First-principles data

When tetragonal Ti4Ru3Al [P4/mmm, tetragonal] is calculated with r2SCAN, the computed E_g is 0.00 eV. We ran r2SCAN on cubic Sr2AuCu [Fm-3m, cubic] and found that its ΔH_f is -0.33 eV atom⁻¹. We ran LDA on cubic CsZnSb [F-43m, cubic] and found that its ΔH_f is 0.06 eV atom⁻¹. We ran HSE06 on tetragonal NaAgCdGeSe4 [I-4, tetragonal] (+0.5% uniaxial strain parallel to [100]) (remark: without LO-TO splitting) and found that its maximum zone-center phonon frequency (no LO-TO splitting) is 280 1/cm. We ran r2SCAN on CdTiO3 [R3c] and found that its static k value is 36.9. As measured, CdTiO3 (phase not stated) has a static permittivity of 200 (293 K). We ran LDA on zinc-blende GaN [F-43m] and found that its atomic volume is 11.5 Å^3/atom. In experiments on GaN (P63mc), the volume is 11.52 Å³/atom (diffraction). We ran r2SCAN on rhombohedral YSc2AlN4 [R3m, rhombohedral] and found that its reciprocal of the direction-averaged inverse hole effective mass is 0.427 m₀. When tetragonal TiZrGe [I4/mmm, tetragonal] (at the lattice parameters of TiVGe) is calculated with vdW-DF-C09, the density of states within about 0.2 eV of the Fermi energy is 0.454 states/eV per atom. We ran r2SCAN on rock-salt CdO (-1.5% (110) biaxial strain) and found that its density ρ is 8.301 g/cm³, its mean nearest-neighbor separation is 2.318 Å, its minimum distance from O to its nearest neighbors is 2.318 Å, its maximum distance from O to its first-shell neighbors is 2.355 Å and its out-of-plane strain normal to (110) is 1.622 %. In the lab, unstrained CdO (rock-salt, Fm-3m) shows a density of 8.15 g/cm³. When orthorhombic Cs2Li2TiTe4 [C222, orthorhombic] is calculated with LDA, the atomic volume is 32.9 Å^3/atom. When trigonal Hf3TeSe5 [P31m, trigonal] is calculated with rev-vdW-DF2 (remark: doubtful: the gap is so narrow that the bands may be inverted), the reciprocal of the direction-averaged inverse hole effective mass is 0.241 m₀. When cubic PdGaSn [F-43m, cubic] is calculated with PBEsol, the lowest optical phonon frequency at Γ (imaginary shown as negative) is 133.4 1/cm.